We ran r²SCAN on tetragonal Ni2Sb2TbZr [P-4m2, No. 115] (remark: 4f levels left out) and found that its calculated band-gap energy is 0.0 eV.
We ran HSE on orthorhombic lead hafnium oxide [Ima2, No. 46] and found that its calculated band-gap energy is 3.8 eV. Experimentally, PbHfO3 (perovskite, Pbam) has a band gap of 3.4 eV (optical measurement).
We ran r²SCAN on tetragonal F4NaTl [P4/mmm, No. 123] and found that its calculated band-gap energy is 2.6 eV.
We ran r²SCAN+rVV10 on tetragonal CsP2Ru2 [P4/mmm, No. 123] and found that its calculated band-gap energy is 0.0 eV.
We ran r²SCAN+rVV10 on tetragonal BiMo2Ta7 [P4/nmm, No. 129] and found that its calculated band-gap energy is 0.0 eV.
We ran HSE on NaZnAs [F-43m] and found that its calculated band-gap energy is 0.8 eV.
We ran HSE on monoclinic CsO2Sb [C2/c, No. 15] and found that its calculated band-gap energy is 3.5 eV.
When trigonal BaCaKPt [P3m1, No. 156] is calculated with r²SCAN, the calculated band-gap energy is 0.0 eV.
We ran HSE on hexagonal sodium monosulfide [P6_3/mmc, No. 194] and found that its calculated band-gap energy is 2.8 eV.
When ZnNiF6 [R-3] is calculated with HSE, the calculated band-gap energy is 3.7 eV.
We ran GGA-PBEsol on ZrSn3O8 [P2] and found that its calculated band-gap energy is 2.4 eV.
When hexagonal O9P3TlZn [P-6c2, No. 188] is calculated with DD-r²SCANH with spin-orbit coupling, the calculated band-gap energy is 6.8 eV.